GaAl₂N₂P [#8] by revM06 → calculated Eg 2.25 eV
Te(010) surface [#19], 4.2 Å film by DFT-r2SCAN → calculated Eg 1.16 eV [observed: bulk Te (P3121): band gap 0.34 eV (direct)]
MgV₂Cl₆ [#12], ultrathin sheet, 1 layer by HSE12 (remark: not the ground state) → calculated Eg 4.98 eV
Cu₃AgCd₂Si₂S₄Te₄ [#5] by DFT-HSE06 → calculated Eg 1.13 eV
IrNi₅ [#8] by DFT-HSE06 → calculated Eg 0.00 eV
V₄Mo₅(110) surface [#139], 19.4 Å film by r2SCAN+SOC → calculated Eg 0.00 eV
Ta3Cr, (110) film, about 9 Å thick, with Mn for the outermost Cr by DFT-HSE06 → calculated Eg 0.00 eV
TaW₄Mo₅(101) surface [#123], 12.4 Å film by mBEEF → calculated Eg 0.00 eV
LiO₂(001) surface [#205], 4.8 Å film by DFT-r2SCAN → calculated Eg 0.00 eV
La₆NSe₃S₂(010) surface [#12], 6.1 Å film by WC → calculated Eg 0.00 eV
TlCuSe [#129] by DFT (LDA) → calculated Eg 0.00 eV [observed: TlCuSe (P4/nmm): band gap 0.56 eV (polycrystal, doped, Arrhenius fit of Hall carrier density)]
ZrPtSi [P-62m] by HSE12 → calculated Eg 0.00 eV
orthorhombic SiP₂ [#62], ultrathin sheet, 2 layers by PBEsol+D3(BJ) → calculated Eg 1.25 eV [observed: bulk SiP2 (Pnma): optical gap 2.06 eV (5.5 K, A-exciton photoluminescence)]
Zr₃TaN₂(100) surface [#63], 11.4 Å film by DFT-r2SCAN → calculated Eg 0.00 eV
HfZrSn(100) surface [#129], 4.1 Å film by DFT-PBEsol → calculated Eg 0.00 eV
ZrNi₂Cu(100) surface [#139], 5.7 Å film by DFT-HSE06 → calculated Eg 0.00 eV
Y₃CuO(100) surface [#63], 5.3 Å film by DFT-HSE06 → calculated Eg 0.00 eV
CdHg2Se3 [Cc], (010) surface, 13.0 Å film by DFT-PBEsol → calculated Eg 0.43 eV
Cr₂Pt₆B(111) surface [#225], 18.4 Å film by DFT-PBEsol → calculated Eg 0.00 eV
PbSn₅Te₆ [#12] by DFT-HSE06 → calculated Eg 0.41 eV
Ta₂Nb₂CN(112̄0) surface [#156], 6.2 Å film by HISS → calculated Eg 0.00 eV
Al3PAs2 [Imm2], (010) surface, 17.9 Å film by WC → calculated Eg 0.92 eV
CsNa₂TaSe₂S₂ [#42] by DFT-HSE06 → calculated Eg 3.11 eV
PtIn₄(101) surface [#125], 8.5 Å film by DFT (LDA) → calculated Eg 0.00 eV